r2SCAN gives RbYTl2I6 (R3) a density of 4.569 g/cc, an average nearest-neighbour interatomic distance of 3.190 Å, a lattice parameter along the a axis of 8.680 Å, a c of 22.47 Å and a mean interatomic distance between thallium and its 6 nearest neighbouring atoms of 3.530 Å.
optB88-vdW gives S substituting for O (site 2 of 3) in HfTi3O8 (Immm) (1 in 32) (remark: doubtful: it includes the strain energy of another functional's geometry) a substitution energy E_sub of 4.56 eV.
r2SCAN gives substitutional rhodium on the silicon site (4-fold site) in BaSi4O9 (P-6c2, #188) (1 in every 8 substituted) a total magnetic moment per cell of 1 μB and a largest atomic spin magnetic moment of 0.471 μB.
HSE12 gives Sc3NO3(010) surface (P21/m, #11) (thickness t = 7.8 Å) an ionization potential (IP) of 5.32 eV.
PBEsol predicts that ordered K0.5Na0.5CaBr3 (R3, #146) has a low-frequency dielectric constant of 6.7.
HSE06 gives a slab cut parallel to the (100) plane of Ta2WMo6 (around 12 Å in thickness, indices relative to the ordered structure's axes, outermost Mo exchanged for Co) a calculated band gap of 0.00 eV.
PBEsol predicts that LiCrSe2(10-10) surface (P-3m1, #164) (thickness t = 9.5 Å) has a magnetization M of 0.75 μ_B/atom.
HSE12 predicts that LuFe4Ge2(100) surface (P42/mnm, #136) (thickness t = 7.0 Å) (remark: doubtful) has an E_vac − E_F of 4.87 eV.
PBEsol gives trirutile WV2O6 a density of states within about 0.4 eV of the Fermi energy of 0.568 states/eV per atom, an electron spin polarization in an energy window around E_F of 44.09 % and a largest atomic spin magnetic moment of 1.254 μB. When WV2O6 (P42/mnm) is measured, the ordered moment is 0.9 μB (for V, neutron powder diffraction).
r2SCAN+rVV10 gives Au2Cu3(0001) surface (R-3m, #166) (thickness t = 14.3 Å) an E_surf of 1.62 J m⁻². As measured, Cu0.6Au0.4 (alloy) has a mean surface energy of 0.93 J/m² (1123 K).
r2SCAN gives TiNiZnIn (F-43m, #216) a lattice parameter along the a axis of 6.222 Å, a density of 7.907 g/cc, an average nearest-neighbour interatomic distance of 2.694 Å and a closest atom–atom distance of 2.694 Å.
PET-OMat-S (machine-learned potential) predicts that a neutral vacancy on the platinum sublattice in PtCu3Al (R3m, #160) (35-atom simulation cell, with respect to the elemental phases) has a formation energy E_f of 1.74 eV.
r2SCAN gives substitutional silicon on the gallium site in GaBAs2 (I-42d, #122) (1 in every 16 substituted) a calculated maximum bandgap in the neighbourhood of the Fermi energy of 0.941 eV and a calculated energy gap between occupied and unoccupied states of 0.000 eV.
PET-MAD-S 1.6 (machine-learned potential) predicts that Sr2RhGa6 (P-3m1) has an E_form of -0.52 eV/atom.
r2SCAN+SOC gives ordered Ti2Ga0.5Al0.5N (P-6m2, #187) a density of states within about 0.4 eV of the Fermi energy of 0.420 states/eV per atom.
HSEsol predicts that PtCuAl4(100) surface (C2/m, #12) (thickness t = 13.4 Å) has a calculated band gap of 0.00 eV.